Simulation summary

Crystal  Space group  Case  Functional  Remark  Result  observed
WSTe  R3m  two-dimensional crystal, 1 ML  PBE+D3(BJ)  doubtful  electron affinity 4.4 eV  -
CsCNS  -  (100) surface slab, t ≈ 8 Å, outermost S atoms replaced with O  DFT (PBE)  -  ionization energy 5.3 eV  -
PdPtSi  F-43m  (110) surface, 6.1 Å slab  PET-OMat-S (machine-learned potential)  -  surface energy 1.2 J/m2  -
AgMg  R-3m  (10-10) surface, 6.0 Å slab  DFT-LDA  doubtful  density of states within about 0.2 eV of the Fermi level 0.430 states/eV per atom  -
beta-Si3N4  -  -  DFT-LDA  -  formation energy -1.6 eV/atom  formation enthalpy = -828 kJ/mol (powder, 298.15 K, fluorine combustion calorimetry)
Zn2HgMgS4  P3m1  (11-20) surface, 3.9 Å slab  HSE06@PBE  -  calculated band gap 3.5 eV  -
InHg  R-3m  (11-20) surface, 11.1 Å slab  PBE+D4  -  density of states within about 0.2 eV of the Fermi level 0.497 states/eV per atom  -
Al2YN3  P2_1/m  (100) surface, 11.1 Å slab  DFT (PBE)  -  electron affinity 2.8 eV  -
WMoN2  P3m1  -  SevenNet-0 (machine-learned potential)  -  shear modulus (Hill average) 32.00 GPa; Young's modulus (Hill average) 92.52 GPa; elastic constant C11 333.4 GPa; elastic constant C12 222.7 GPa; elastic constant C13 225.6 GPa; elastic constant C33 625.0 GPa  -
NbTa2VO8  Cmm2  neutral oxygen vacancy (Vac(O)) (site 2 of 4), 24-atom host supercell  DFT (PBE)  -  mean outward shift of the defect site's first shell of neighbours -0.058 Å; largest shift of a host atom 0.173 Å  -
HfZrGe2O8  C2  neutral O vacancy (site 2 of 2), 24-atom cell  r2SCAN meta-GGA  -  largest shift of a host atom 0.340 Å  -
ordered MgS0.6Se0.4  R3m  (11-20) surface, 8.2 Å slab  rSCAN  doubtful: it includes the strain energy of another functional's geometry  surface energy 0.6 J/m2  -
A15 IrMo3  -  nickel replacing iridium (Ni(Ir)), 1 out of 8  RPBE  -  density of states within about 0.4 eV of the Fermi level 1.067 states/eV per atom  -
Cd4SrBaP4  C2/m  -  r2SCANh  doubtful: it includes the strain energy of another functional's geometry  energy of mixing from BaCd2P2 and SrCd2P2 in the P-3m1 structure 5.542 meV/atom  -
ordered Si2.5Ge0.5C2  I-4  neutral hydrogen interstitial (H(i)), 40-atom host supercell  DFT (PBE)  -  largest shift of a host atom 0.712 Å  -
BC15  -  two-dimensional crystal, middle dopant–dopant configuration  WC  doubtful: it includes the strain energy of another functional's geometry  interaction energy of the pair (negative for attraction) 0.023 eV  -